Simulation summary

Crystal & Symmetry & Theory & Remark & Mean atomic volume [Å^3/atom] & measured \\
\hline
ordered CdTe$_{0.5}$S$_{0.5}$ & P$\bar{4}$m2, no. 115 & RPBE+D3 & - & 30.0 & - \\
RuIr & P-6m2 & PBEsol & - & 13.7 & - \\
ordered CdSe$_{0.25}$S$_{0.75}$ & P$\bar{4}$3m, no. 215 & PET-OMat-S+D3(BJ) (machine-learned potential) & - & 26.0 & - \\
LiMg2Ga & Fm-3m & PET-OMAD-S (machine-learned potential) & - & 18.0 & volume = 17.72 Å³/atom (diffraction) \\
MoWSeTe3 & Pmm2 & rev-vdW-DF2 & - & 24.2 & - \\
ordered Mo$_{0.75}$W$_{0.25}$Si$_{2}$ & Immm, no. 71 & PBE & - & 13.6 & - \\
Bi$_{2}$O$_{2}$Se & I4/mmm, no. 139 & r2SCAN & - & 18.6 & volume = 18.49 Å³/atom (diffraction) \\
InGaSe2 & P63mc & PBE+D3(BJ) & - & 26.8 & - \\
ilmenite-type MnCoO$_{3}$ & - & PBE & not the ground state & 9.8 & - \\
GeSi$_{2}$N$_{4}$ & P2$_{1}$/m, no. 11 & PBEsol & - & 11.2 & - \\
ordered Mg$_{0.5}$Zn$_{1.5}$SnO$_{4}$ & Pm, no. 6 & rigid-ion Morse (force field) & - & 11.4 & - \\
ordered Cd$_{0.2}$Zn$_{0.8}$Te & Cm, no. 8 & PET-OMat-S (machine-learned potential) & - & 30.9 & - \\
AuSn$_{2}$Sb$_{2}$ & Aea2, no. 41 & PBEsol & - & 25.4 & - \\
TiNbB$_{2}$ & Amm2, no. 38 & PBE & - & 11.0 & - \\
FeCo & R-3m & EAM (force field) & - & 11.4 & FeCo (Pm-3m): volume = 11.66 Å³/atom (diffraction) \\
wurtzite CuCl & P63mc & SevenNet-l3i5 (machine-learned potential) & - & 19.7 & volume = 21.25 Å³/atom (diffraction) \\
ordered Sc$_{0.25}$In$_{0.25}$Ga$_{0.5}$N & Imma, no. 74 & PBEsol & - & 10.7 & - \\
ordered Zn$_{0.5}$Hg$_{0.5}$Te & P$\bar{4}$m2, no. 115 & PBEsol+D3(BJ)-ATM & - & 30.0 & - \\
La$_{2}$Zn & I4/mcm, no. 140 & r2SCAN & - & 28.5 & - \\
MoSiO$_{4}$ & Cmmm, no. 65 & PET-OMAD-S (machine-learned potential) & - & 9.3 & - \\
HfZrN & Pmn2$_{1}$, no. 31 & PET-OMAD-S (machine-learned potential) & - & 15.3 & - \\
LiInF4 & Cmmm & PET-MAD-S 1.6 (machine-learned potential) & - & 12.1 & LiInF4 (Pbcn): volume = 11.54 Å³/atom (diffraction) \\
ordered In$_{0.6}$Al$_{0.4}$Sb & Cm, no. 8 & PET-OMAD-S (machine-learned potential) & - & 32.3 & - \\
LaScTe$_{3}$ & P3m1, no. 156 & PBE+D3(BJ) & - & 37.9 & - \\